Calculated properties

CHGNet 0.3.0 (machine-learned potential) predicts that alpha-Fe has a cell volume per atom of 11.5 Å3/atom. Experiment gives it a volume of 11.78 Å³/atom (diffraction).

r2SCAN gives the point defect S_N in rhombohedral Ti2CN (R-3m, #166) (substitution level 1/7) an average DOS within approximately ±0.4 eV of the Fermi level of 0.329 states/eV per atom.

LDA gives monoclinic Pd2Ni5 (C2/m, #12) a net magnetization of 0.57 μB/atom.

PBE gives the (11-20) face of trigonal Au3AgIn (P3m1, #156) (4.6-Å-thick slab) an average nearest-neighbor distance of 2.800 Å, a slab thickness between the outermost nuclei of 2.786 Å and a minimum atomic pair distance r_min of 2.775 Å.

PBE gives tetragonal TaRuN (P4/nmm, #129) a lattice parameter along the a axis of 3.021 Å and a c of 7.996 Å.

PBE predicts that Pb2ZrTiO6 (Imm2) has a density of 7.754 g/cm3, an average nearest-neighbor distance of 2.039 Å, a lattice parameter along the a axis of 5.806 Å, a b lattice parameter of 8.098 Å, a c of 5.917 Å and an average distance between Zr and its 6 nearest neighbours of 2.127 Å.

MACE-MPA-0 (machine-learned potential) gives monoclinic Ga4Al2P3Sb2As (Cm, #8) a Voigt–Reuss–Hill shear modulus of 35.41 GPa, a Young's modulus (Voigt–Reuss–Hill average) of 90.88 GPa, a highest zone-center phonon frequency of the computed cell of 393.9 cm-1, an E_mix (ref. Ga4Al2P3As3 and Ga4Al2P3Sb3, both Cm) of 0.973 meV/atom, a VRH Poisson's ratio of 0.283 and a Vickers hardness H_V from an empirical formula of 5.346 GPa.

PBE0 gives orthorhombic TiSi3O8 (Immm, #71) a computed widest DOS gap near the Fermi level E_F of 4.388 eV and a computed electronic gap between occupied and empty levels of 4.388 eV.

MACE-MPA-0 (machine-learned potential) predicts that cubic NbCoPb (F-43m, #216) has a lowest optical-branch frequency at the BZ center (negative for an imaginary mode) of 176.4 cm-1.

RPBE gives the (100) face of ferroelectric orthorhombic HfO2 (5.2-Å-thick slab) an electron affinity χ of 3.07 eV. When HfO2 (phase not stated) is measured, the electron affinity is 2.5 eV.

r2SCAN+rVV10 predicts that rhombohedral Cd3HgZn4Se8 (R3m, #160) has a computed bandgap energy of 0.79 eV.

PBEsol gives monoclinic CsInTe3 (P21/c, #14) an E_f of -0.53 eV atom⁻¹.

HSE06@PBE gives the (010) face of monoclinic ordered Ga0.8Al0.2As (Cm, #8) (8.0-Å-thick slab) an ionisation energy of 5.43 eV.

PBE gives the point defect v_Na^{×} in rhombohedral NaCrSSe (R3m, #160) (28-atom supercell) a mean outward NN displacement Δr around the defect of 0.015 Å and a maximum atomic displacement in the host lattice of 0.084 Å.

LDA gives the point defect Ta_Ti in FeB-type TiSi (Pnma, #62) (6.25% Ta doping) (remark: doubtful: the average over energy may be far from the value at the Fermi level itself, and can even change the other way) an average DOS within approximately ±0.4 eV of the Fermi level of 0.425 states/eV per atom.

PET-OMAD-S (machine-learned potential) gives cubic ordered Al0.75In0.25As (P-43m, #215) a polycrystalline transverse sound velocity of 2.736 km s⁻¹ and a Debye temperature (elastic) of 314.3 K.